Simulation summary

SrIn$_2$CdCl$_6$ (space group R3, rhombohedral) | PET-OMAD-S (machine-learned potential) | energy of formation -1.37 eV per atom
NbV$_5$ (space group P$\bar{3}$m1, trigonal) | MACE-MPA-0 (machine-learned potential) | shear modulus (Hill average) 22.96 GPa | Young's modulus (Hill average) 65.96 GPa | elastic constant C11 210.2 GPa | elastic constant C12 168.7 GPa | elastic constant C13 155.4 GPa | elastic constant C33 189.8 GPa
Rh$_2$CoAl$_3$ (space group P4/mmm, tetragonal) | DFT-HSE06 | density of states within about 0.2 eV of the Fermi level 0.186 states/eV per atom | spin polarisation near the Fermi level 39.09 % | largest spin moment on one atom 1.154 μB
MgB$_2$GeO$_6$ (space group R$\bar{3}$, rhombohedral), +4.5% shear strain between [1-100] and [0001] | DFT (LDA) | mean electron mass 1.25 electron masses
Pu4BiSb3 (space group Pm-3m) | DFT-HSE06 | calculated band gap 0.00 eV
La2PtAuGa4Al8 (space group I4/mmm) | r2SCAN+rVV10 | volume 19.0 Å³ per atom
TaTe$_2$ (space group R3m, rhombohedral), at 6 GPa | HSE06+D3(BJ) | bulk modulus 92 GPa
FeIr8 (space group I4/mmm) | PET-OMat-S (machine-learned potential) | energy of formation -0.02 eV per atom
C$_6$H$_{21}$BN$_3$P (space group Cc, monoclinic) | HISS | calculated band gap 6.83 eV
Ru$_3$Cu (space group Pmm2, orthorhombic) | DFT-r2SCAN | density 11.54 g/cm³ | mean distance to the nearest neighbour 2.587 Å | lattice constant a 2.702 Å | lattice constant b 4.226 Å | lattice constant c 4.622 Å | mean distance from the Cu site to its 12 nearest neighbours 2.647 Å
FePt$_3$ (space group I4/mmm, tetragonal), -1.5% biaxial strain in the (001) plane | HSE12s | density of states within about 0.2 eV of the Fermi level 0.542 states/eV per atom | spin polarisation near the Fermi level -37.63 % | largest spin moment on one atom 3.905 μB [expt.: unstrained FePt3 (Cu3Au type, Pm-3m): ordered moment = 3.3 μB (for Fe, 0 K, saturation moment)]
SnNi$_3$S$_4$ (space group P$\bar{4}$3m, cubic) | DFT-PBEsol | density of states within about 0.2 eV of the Fermi level 0.890 states/eV per atom | shear modulus (Hill average) 29.21 GPa | Young's modulus (Hill average) 75.64 GPa | elastic constant C11 108.8 GPa | elastic constant C12 37.78 GPa | elastic constant C44 25.63 GPa
Hf$_4$Fe$_3$Zn (space group P4/mmm, tetragonal) | DFT-PBEsol | shear modulus (Hill average) 70.99 GPa | Young's modulus (Hill average) 186.4 GPa | elastic constant C11 281.8 GPa | elastic constant C12 114.4 GPa | elastic constant C13 114.7 GPa | elastic constant C33 243.8 GPa
B-Ta$_2$O$_5$, +2% biaxial strain in the (100) plane, other dimensions held | MS2 | calculated band gap 3.22 eV [expt.: unstrained Ta2O5 (Amm2): band gap = 4.0 eV (powder, diffuse reflectance)]
Au7Cu2In2 (space group Immm) | MACE-MPA-0 (machine-learned potential) | bulk modulus 101 GPa
BaSr$_2$O$_3$ (space group C2/c, monoclinic) | rigid-ion Morse (force field) | volume 18.3 Å³ per atom
CuSnSb (space group F$\bar{4}$3m, cubic) | DFT-PBEsol | shear modulus (Hill average) 15.75 GPa | Young's modulus (Hill average) 44.13 GPa | elastic constant C11 129.8 GPa | elastic constant C12 46.89 GPa | elastic constant C44 7.11 GPa | Poisson's ratio (Hill average) 0.401
MgHg$_4$S$_2$Se$_3$ (space group R3m, rhombohedral) | DFT-PBEsol | volume 27.0 Å³ per atom
USbBi (space group P4/nmm), +3.6% biaxial strain in the (100) plane | DFT-r2SCAN | mean in-plane stress, positive in tension 2.527 GPa
Ga5AlP4As2 (space group Cm) | DFT-r2SCAN | calculated band gap 1.73 eV
NaHgSe (space group C2/m, monoclinic), +2% uniaxial strain along [001], other dimensions held | DFT-PBEsol | mean distance to the nearest neighbour 2.632 Å | shortest distance from Hg to its first shell of neighbours 2.512 Å | longest distance from Hg to its first shell of neighbours 2.614 Å
Sr2LaFe3O9 (space group P-3m1), +1% biaxial strain in the (0001) plane, other dimensions held | DFT-PBEsol | net moment 0.65 μB per atom
Pd$_2$Au$_8$InSn (space group P$\bar{1}$, triclinic), -2.25% biaxial strain in the (001) plane | PET-OMat-S (machine-learned potential) | energy relative to the unstrained cell 4.414 meV/atom | mean in-plane stress, positive in tension -1.545 GPa
LaAgIn$_5$ (space group P4/mmm, tetragonal) | rev-vdW-DF2 (remark: doubtful: it includes the strain energy of another functional's geometry) | energy of formation -0.29 eV per atom
InSbSeTe$_2$ (space group R3m, rhombohedral) | PET-OMAD-S+D3(BJ) (machine-learned potential) | shear modulus (Hill average) 18.63 GPa | Young's modulus (Hill average) 49.35 GPa | elastic constant C11 77.28 GPa | elastic constant C12 33.69 GPa | elastic constant C13 37.33 GPa | elastic constant C33 55.62 GPa
BaHgZn$_2$ (space group R3m, rhombohedral) | HISS | density of states within about 0.2 eV of the Fermi level 0.568 states/eV per atom | mean Fermi velocity 5.094 10⁵ m/s
hexagonal CsIrS2 (space group P63/mmc, #194) | BEEF-vdW | hole mass (harmonic mean over directions) 0.921 m_e | shear modulus (Hill average) 38.67 GPa | Young's modulus (Hill average) 96.97 GPa | elastic constant C11 142.7 GPa | elastic constant C12 47.28 GPa
Cd$_2$CoSn (space group P6$_3$/mmc, hexagonal) | DFT-PBEsol | volume 18.3 Å³ per atom
alpha-WCl$_6$ | N12-SX | calculated smallest direct gap 2.971 eV
Hf$_4$S$_6$SeTe (space group P3m1, trigonal) | r2SCAN+rVV10 | density of states within about 0.4 eV of the Fermi level 0.192 states/eV per atom
HfSiO4 (space group I41/amd), +0.5% uniaxial strain along [001] | GLLB-SC (remark: doubtful: the result may have an error that comes from the set-up or the analysis) | mean electron mass 2.02 electron masses
ordered Al$_{0.625}$Ga$_{0.375}$N (space group C222, orthorhombic), -0.75% uniaxial strain along [100] | DD-r2SCANH | calculated band gap 4.27 eV